Computed values

At the r2SCAN meta-GGA level, PuSr2Cs3O6 [No. 12] shows a hole effective mass along the b axis of 9.7 m₀, a mh* (6° from c) of 15 m₀ and a hole effective mass at 6° from the normal to the bc plane of 31 m₀.
At the r2SCAN meta-GGA level, Rh4SrSb2 [No. 136] shows a Bader volume averaged over Sr sites of 17.6 Å^3, a Bader volume averaged over Rh sites of 18.3 Å^3 and a Bader volume averaged over Sb sites of 21.0 Å^3.
According to r2SCAN meta-GGA, AgNaCl3 [No. 167] has a C_abs/V of a small sphere in water (400–700 nm) of 21 μm²/μm³ and a C_abs/V of a small sphere in water (700–1350 nm) of 31 μm²/μm³.
At the r2SCAN+rVV10 level, Tl3UTe4 [P2/c] shows a magnetization M of 0.00 μB/atom.
At the HSE06 hybrid DFT level, FeSrTl2Br6 [No. 2] shows a calculated band-gap energy of 3.77 eV.
At the r2SCAN+U level, BiFeO3 [P4mm] shows an average net Bader charge per Bi atom of 1.95 e, an average net Bader charge per Fe atom of 1.85 e and an average net Bader charge per O atom of -1.27 e.
At the r2SCAN meta-GGA level, BaGa3Ge [I4mm] shows a plasma frequency of 4.67 eV, an rms Fermi velocity ⟨v_F²⟩^(1/2) of 9.89 ×10⁵ m/s, a ρλ of 23.8 ×10⁻¹⁶ Ω m², a smallest principal plasma frequency of 1.85 eV, a largest intraband plasma frequency of 5.56 eV and a figure of merit ρλ along the optimal transport axis of 17.2 ×10⁻¹⁶ Ω m².
According to r2SCAN+rVV10 shifted to the HSE06 gap, CsMgSbCl6 [P312] has a RI (long-wavelength limit) of 1.80, an electronic part of the relative permittivity (εel) of 3.24, a n at 589 nm of 1.86, a birefringence in the long-wavelength limit of 0.028, a birefringence value (Δn) at λ = 589 nm of 0.031 and a V-number of 18.
At the r2SCAN meta-GGA level, Cu2Y2O2TeS [No. 99] shows a nearest-neighbour Y–O distance of 2.24 angstrom, a nearest-neighbour Cu–S distance of 2.35 angstrom and a nearest-neighbour Cu–Te distance of 2.69 angstrom.
According to r2SCAN+U, Na2CoH2P2O6 [No. 19] has a magnetization M of 0.00 μB/atom.
At the HSE06 hybrid DFT level, CsAuS2O8 [No. 14] shows a calculated band-gap energy of 3.42 eV.
According to r2SCAN meta-GGA, TiBi2SrO6 [No. 146] (remark: elastically unstable) has a C15 of -14.9 GPa.
According to r2SCAN shifted to the HSE06 gap+SOC, Rb2Po [No. 225] has an optical absorption coefficient for vertical transitions at a wavelength of 589 nm of 4.7 per μm and an ideal PCE at 0.5 μm absorber thickness (direct transitions only) of 22.3 %.
According to r2SCAN meta-GGA, SrMgSn [P63mc] has a nearest-neighbour Mg–Sn distance of 2.95 angstrom and a nearest-neighbour Sr–Sn distance of 3.38 angstrom.
At the r2SCAN meta-GGA level, ZrZnGa [P63/mmc] shows a C11 of 240 GPa, a C12 of 58.3 GPa, a C13 of 82.9 GPa, a C33 of 170 GPa and a C44 of 103 GPa.
In the lab, InTe (I4/mcm) shows a Debye temperature of 169 K (single crystal, calorimetric, T^3 term of the specific heat). According to r2SCAN+rVV10, tetragonal indium monotelluride [No. 140] has a ratio of bulk modulus to shear modulus of 1.64, a longitudinal speed of sound of 2.71 km s⁻¹, a shear-wave speed cs of 1.57 km s⁻¹, an average sound velocity of 1.75 km s⁻¹, a Debye temperature θD of 164 K and a minimum lattice contribution to the thermal conductivity of 0.32 W/m-K.
According to r2SCAN+rVV10, CdHgCl4 [No. 12] has an enthalpy of formation of -1.12 eV atom⁻¹.
At the r2SCAN shifted to the HSE06 gap level, Bi2S6O21 [No. 2] shows a RI (long-wavelength limit) of 1.73, an electronic part of the relative permittivity (εel) of 3.00, a n at 589 nm of 1.75, a birefringence in the long-wavelength limit of 0.028, a birefringence value (Δn) at λ = 589 nm of 0.030 and a V-number of 48.
According to r2SCAN+rVV10, C10H13Cl3CoN4 [No. 9] has a depth of the opposite-spin VBM below the overall VBM of 0.30 eV and a CBM offset between the two spin channels of 0.70 eV.
According to r2SCAN meta-GGA, AlNaK2H6 [No. 225] has an electron effective mass mn* (density of states) of 0.41 m₀, an effective conduction band density of states (300 K) of 6.5e+18 per cm³, an energy distance from the lowest conduction band to the next of 3.01 eV, an effective hole mass of 1.1 m₀, a hole density-of-states effective mass of 2.3 m₀ and a valence band effective density of states Nv at 300 K of 8.9e+19 per cm³.
At the r2SCAN shifted to the HSE06 gap level, Ag7AsS6 [No. 198] shows a RI (long-wavelength limit) of 2.69, an electronic part of the relative permittivity (εel) of 7.23, a n at 589 nm of 2.99, an E_onset (direct absorption, α = 1/μm) of 1.52 eV, a calculated onset–gap separation (E_onset − E_gap) of 0.02 eV and an E_onset (direct absorption, α = 10/μm) of 2.62 eV.
According to r2SCAN meta-GGA, AuRhNi2 [No. 123] has an average net Bader charge per Ni atom of 0.26 e, an average net Bader charge per Rh atom of -0.20 e and an average net Bader charge per Au atom of -0.33 e.
According to r2SCAN meta-GGA, Fe3Cr [No. 71] has a reflectance at 450 nm of 56 %, a reflectance at 550 nm of 55 %, a reflectance at 633 nm of 56 % and a reflectance at 650 nm of 57 %.
At the r2SCAN meta-GGA level, In2O(PO4) [P-1] shows a C44 of 48.9 GPa, a C55 of 57.2 GPa, a C66 of 42.6 GPa, a C14 of 10.0 GPa, a C15 of -3.6 GPa and a C16 of -2.4 GPa.
At the r2SCAN+rVV10 shifted to the HSE06 gap level, C4H12N6 [No. 14] shows an E_onset (direct absorption, α = 1/μm) of 6.30 eV, a calculated onset–gap separation (E_onset − E_gap) of 0.36 eV, an E_onset (direct absorption, α = 10/μm) of 6.36 eV, an optical absorption coefficient for vertical transitions at a wavelength of 589 nm of 0.00 per μm and an ideal PCE at 0.5 μm absorber thickness (direct transitions only) of 0.0 %.
At the r2SCAN+SOC level, Hg3CdF8 [Pm-3m] shows an energy separation of the spin-split valence bands of 0.00 meV, an α (VB spin splitting) of 0.00 eV Å, a conduction-band spin splitting of 0.00 meV and a conduction-band spin-splitting coefficient α of 0.00 eV Å.
According to r2SCAN meta-GGA, Zn3CoY2 [No. 8] has a shear modulus of elasticity of 31.1 GPa, a Young's modulus E of 81.3 GPa, a Poisson's ratio (μ) of 0.31, a ρ_calc of 6.27 g/cm3, a K of 70.1 GPa and a universal anisotropy index (5G_V/GR + KV/KR − 6) of 0.19.
At the r2SCAN+U shifted to the HSE06 gap level, MgTi3O6 [R-3] shows a RI (long-wavelength limit) of 2.68, an electronic part of the relative permittivity (εel) of 7.19, a birefringence in the long-wavelength limit of 0.971, a birefringence value (Δn) at λ = 589 nm of 0.760, an E_onset (direct absorption, α = 1/μm) of 1.72 eV and a calculated onset–gap separation (E_onset − E_gap) of 0.04 eV.
At the r2SCAN meta-GGA level, BaZnF4 (barium zinc fluoride) [No. 88] shows an average electron effective mass of 0.57 m₀.
According to r2SCAN meta-GGA, InIr2La5 [No. 140] has a total spin mag. moment incl. SO coupling of 0.61 μB per formula unit.
At the r2SCAN+rVV10 level, KNaOsCl6 [P312] shows an average electron effective mass of 15.00 m₀.
According to r2SCAN meta-GGA, Ga12NiLa2 [No. 125] has a modulus of the nickel nuclear quadrupole coupling e²Qq/h of 7.37 MHz and a highest nuclear quadrupole resonance frequency of nickel of 3.69 MHz.